DFT results

| Compound | Symmetry | Case | Method | Remark | Result | experiment |
|---|---|---|---|---|---|---|
| PdBaSb | P-6m2 | - | AM05 | - | ΔH<sub>f</sub> -0.87 eV per atom | - |
| Ba<sub>4</sub>PBr<sub>5</sub> | Immm | - | GGA-PBEsol | - | ΔH<sub>f</sub> -2.07 eV per atom | - |
| PbSrNa<sub>2</sub>Br<sub>6</sub> | R3 | - | GGA-PBEsol | - | conduction-band effective mass 1.12 mₑ | - |
| AgAuMgSr | R3m | - | r²SCAN | - | ρ<sub>calc</sub> 6.803 g/cm^3; average distance from each atom to its closest neighbor 2.883 Å; a-axis lattice constant 4.704 Å; c-axis length 15.93 Å; average Sr-site bond length (14 nearest neighbors) 3.555 Å | - |
| Cs2LiInF6 | P-3m1 | - | GGA-PBEsol | - | B<sub>0</sub> 23 GPa | - |
| Ti<sub>3</sub>C<sub>2</sub>Si MAX phase | - | - | LDA+SOC | - | mean density of states in a window of roughly ±0.4 eV centred on E<sub>F</sub> 0.316 states/eV per atom | - |
| CuPtRuTa | Pmmm | - | GGA-PBEsol | - | mean density of states in a window of roughly ±0.2 eV centred on E<sub>F</sub> 0.198 states/eV per atom; Fermi-surface average of v<sub>F</sub> 4.961 10⁵ m/s; G<sub>VRH</sub> 118.1 GPa; isotropic Young's modulus in the Voigt–Reuss–Hill (VRH) scheme 308.5 GPa; directionally averaged bare plasma frequency 3.445 eV; direction-averaged resistivity scaling figure of merit (ρ<sub>0λ</sub>) 27.34 10⁻¹⁶ Ω m² | - |
| AlNiRuMo | F-43m | - | PET-OMat-S (machine-learned potential) | doubtful: the cell is unstable against strain in DFT | elastic tensor component C<sub>11</sub> 171.3 GPa; elastic tensor component C<sub>12</sub> 226.5 GPa; elastic tensor component C<sub>44</sub> 79.81 GPa | - |
| MgIrZn | Imma | - | optB86b-vdW | - | mean density of states in a window of roughly ±0.2 eV centred on E<sub>F</sub> 0.558 states/eV per atom | - |
| In<sub>2</sub>Ni<sub>4</sub>ScLa | P-6m2 | - | DFT-LDA | - | ΔH<sub>f</sub> -0.41 eV per atom | - |
| Zn<sub>2</sub>SeTe | P4/mmm | - | DFT-LDA | - | mean density of states in a window of roughly ±0.2 eV centred on E<sub>F</sub> 0.395 states/eV per atom; Fermi-surface average of v<sub>F</sub> 5.834 10⁵ m/s | - |
| SrCO<sub>3</sub> | R3m | +2% [1-100] uniaxial strain, lateral dimensions fixed | HSE | - | softest optical mode frequency at q = 0 (negative if unstable) 66.79 1/cm | - |
| Ni<sub>3</sub>S | Cmcm | (001)-plane biaxial strain: +1.5% | PET-OMat-S (machine-learned potential) | without LO-TO splitting | highest phonon wavenumber at q = 0 (without LO–TO splitting) 413 1/cm | - |
| Ti<sub>6</sub>Hf<sub>3</sub>CN<sub>2</sub> | C2/m | - | AM05 | - | mean density of states in a window of roughly ±0.4 eV centred on E<sub>F</sub> 0.658 states/eV per atom | - |
| Mg2SnHg3Se3Te3 | Cm | - | r²SCAN | - | conduction-band effective mass 0.11 mₑ | - |
| Nb<sub>2</sub>TaSi<sub>2</sub> | P4/mbm | - | PET-OMat-S (machine-learned potential) | - | atomic volume 16.0 Å³/atom | - |
| CuAgIn2Se2Te2 | P1 | - | TPSSh | - | calculated energy band gap 0.62 eV | - |
| InAg<sub>5</sub> | R32 | - | DFT-LDA | without LO-TO splitting | highest phonon wavenumber at q = 0 (without LO–TO splitting) 179 1/cm | - |
| SnHf<sub>2</sub>SiO<sub>8</sub> | Cmm2 | same cell size and shape as Hf<sub>2</sub>SnTiO<sub>8</sub> | GGA-PBEsol | - | softest optical mode frequency at q = 0 (negative if unstable) 85.19 1/cm | - |
| Al3PAs2 | P63mc | -1% uniaxial strain along [1-100] | GGA-PBEsol | - | energy relative to the unstrained structure 0.786 meV/atom; applied uniaxial stress (σ > 0 for tension) -1.104 GPa | - |
| ScSi | Pnma | same cell size and shape as TiSi | r²SCAN | - | resistivity ρ at 300 K 14.0 uOhm cm | unstrained ScSi (Cmcm): resistivity 30 μΩ cm (293 K) |
| TlSe-type GaInTe<sub>2</sub> | - | (110)-plane biaxial strain: +2% | vdW-DF3-opt1 | - | atomic volume 29.9 Å³/atom | - |
| Pd<sub>7</sub>Co | Fm-3m | - | SOGGA | - | mean density of states in a window of roughly ±0.2 eV centred on E<sub>F</sub> 1.582 states/eV per atom; spin polarization ratio near the Fermi energy -48.17 %; largest on-site spin moment 2.153 μ_B | - |
| dehydroxylated pyrophyllite (Al2Si4O11) | P-1 | +1.5% biaxial strain in the (001) plane | SevenNet-0+D3(BJ) (machine-learned potential) | - | atomic volume 13.5 Å³/atom | unstrained Al2Si4O11 (P-1): volume 13.02 Å³/atom (diffraction) |